First-principles data

RhNiP (space group F-43m) was studied in DFT-r2SCAN (remark: without LO-TO splitting), where its maximum zone-center phonon frequency (no LO-TO splitting) equals 343 1/cm.
Within DFT-r2SCAN, MgZn4SeTe4 (space group R3m) (P = 1 GPa) is found to have a (V − V_0)/V_0 of -1.946 %.
Within DFT-r2SCAN, ordered HfGe0.25Sn0.75 (space group P-43m) (constrained to the Pb4GeSn3 lattice) (remark: without LO-TO splitting) is found to have a maximum zone-center phonon frequency (no LO-TO splitting) of 163 1/cm.
Within DFT (LDA), CoBi (space group P63/mmc) is found to have a lowest zone-centre optic mode frequency (negative when imaginary) of 112.2 1/cm.
Within DFT (LDA), Cu3Si (space group P4/mmm) is found to have a theoretical VBM–CBM gap of 0.00 eV.
Within SevenNet-l3i5 (machine-learned potential), Ba3La4O9 (space group R32) is found to have a bulk modulus B of 86 GPa.
Within HSE06+D3, TeSe2 (space group C2) (-3% uniaxial strain along [010], other dimensions held) is found to have a theoretical lowest direct band-gap energy E_dir of 1.705 eV, a strain energy E_s of 1.881 meV/atom and an applied uniaxial stress (σ > 0 for tension) of -0.609 GPa.
Within DFT-HSE06, Li2Mg2SbP (space group P4mm) is found to have a ρ of 2.789 g/cc, an avg. NN distance r_NN of 2.622 Å, an a-axis lattice constant of 4.339 Å, a lattice parameter c of 6.806 Å and an average nearest-neighbor distance at the 9-coordinate P site of 2.866 Å.
Zr3In (space group Pm-3n) was studied in PET-OMAD-S (machine-learned potential), where its lowest zone-centre optic mode frequency (negative when imaginary) equals 81.13 1/cm.
YCuMnGe2 (space group I-4m2) (+1.5% axial strain in the [110] direction) was studied in DFT-r2SCAN (remark: without LO-TO splitting), where its maximum zone-center phonon frequency (no LO-TO splitting) equals 259 1/cm.
Sc3Cu2Zn (space group P4/mmm) (-0.5% axial strain in the [110] direction) was studied in MACE-MPA-0 (machine-learned potential), where its lowest zone-centre optic mode frequency (negative when imaginary) equals 89.83 1/cm.
AgZr3 (space group P-6m2) was studied in DFT (LDA), where its cell volume per atom equals 20.3 A^3/atom. In experiments on AgZr3 (P4/mmm), the volume is 20.78 Å³/atom (diffraction).
LaPdAs (space group P6_3/mmc) was studied in TM, where its formation energy equals -1.27 eV per atom.
Within WC, CdCo3O4 (space group R-3m) (remark: not the ground state) is found to have a mean density of states in a window of roughly ±0.2 eV centred on E_F of 1.186 states/eV per atom, a spin polarization near the Fermi level of -82.38 % and a maximum local spin moment of 2.550 μ_B.
Within PET-MAD-S 1.6 (machine-learned potential), Mg5ZnS2Te4 (space group P3m1) ((0001) biaxial strain, ε = +2.4%) is found to have a strain energy E_s of 7.853 meV/atom and an average in-plane normal stress (+ tensile, − compressive) of 1.771 GPa.
Within HSE03, SrNiAuGa (space group R3m) is found to have a lowest zone-centre optic mode frequency (negative when imaginary) of 72.64 1/cm.
Zr5Al2 (space group C2/m) (at 6 GPa) was studied in EAM (force field), where its lowest zone-centre optic mode frequency (negative when imaginary) equals 80.01 1/cm.
Ba3In2O6 (space group I4/mmm) (+2% uniaxial strain along [110]) was studied in DFT-HSE06, where its theoretical lowest direct band-gap energy E_dir equals 2.705 eV.
Mg2CaI6 (space group C2/m) was studied in r²SCAN+D3(BJ), where its lowest zone-centre optic mode frequency (negative when imaginary) equals 36.52 1/cm.
Within OFR2, CaCuAs (space group P4/nmm) is found to have a mean density of states in a window of roughly ±0.4 eV centred on E_F of 0.103 states/eV per atom.
Within GW (G₀W₀@HSE06), Cu2CdGeS2Te2 (space group Fmm2) is found to have a theoretical VBM–CBM gap of 0.77 eV.
Within SCAN0, Ba2H2O2ClBr (space group P3m1) is found to have a cell volume per atom of 22.5 A^3/atom.
vacancy-ordered double perovskite Rb2PtBr6 was studied in GLLB-SC, where its theoretical VBM–CBM gap equals 2.51 eV.
Mg2RuPtCu4 (space group I4/mmm) was studied in DFT-r2SCAN, where its lowest zone-centre optic mode frequency (negative when imaginary) equals 68.76 1/cm.
Within GFN1-xTB (tight binding), B5N3AsP (space group Amm2) is found to have a mean density of states in a window of roughly ±0.4 eV centred on E_F of 0.134 states/eV per atom and a highest phonon frequency at q = 0 for the cell used in the calculation of 1382 1/cm.
Ca2ScNbO6 (space group Fm-3m) was studied in DFT-r2SCAN, where its lowest zone-centre optic mode frequency (negative when imaginary) equals -231.7 1/cm.
Within PET-OMAD-S (machine-learned potential), TaZrB4 (space group P6/mmm) is found to have a formation energy of -0.92 eV per atom.
Within PET-OMAD-S (machine-learned potential), CaPdO3 (space group Cmcm) is found to have a bulk modulus B of 153 GPa.
ThGeSe (space group I4/mmm) was studied in DFT-r2SCAN, where its cell volume per atom equals 24.2 A^3/atom.
Within DFT-r2SCAN, wurtzite MgSe (space group P6_3mc) ((11-20) biaxial strain, ε = +1.2%) is found to have a lowest zone-centre optic mode frequency (negative when imaginary) of 60.23 1/cm, an average lattice thermal conductivity at 300 K of 25.62 W/(m·K), a phonon thermal conductivity perpendicular to the c-axis at 300 K of 24.68 W/(m·K), a lattice thermal conductivity parallel to c (300 K) of 27.50 W/(m·K) and a directionally averaged lattice thermal conductivity at 300 K without isotope scattering of 28.50 W/(m·K).
Within DFT-PBEsol, In3GaAl2N6 (space group P3m1) (+2.4% biaxial strain parallel to (0001), zero out-of-plane strain) (remark: without LO-TO splitting) is found to have a maximum zone-center phonon frequency (no LO-TO splitting) of 745 1/cm.
SrCaAl2Si2O8F2 (space group C2) (-2.25% biaxial strain in the (010) plane, other dimensions held) was studied in DFT-r2SCAN, where its avg. NN distance r_NN equals 1.759 Å, its shortest center-to-vertex distance in the Sr coordination polyhedron equals 2.373 Å and its first-shell Sr bond distance (max.) equals 2.597 Å.